Computed values

When hexagonal La<sub>2</sub>O<sub>2</sub>S is calculated with DFT-r2SCAN, the volume per atom is 19.9 Å3/atom. When La2O2S (P-3m1) is measured, the volume is 19.70 Å³/atom (diffraction).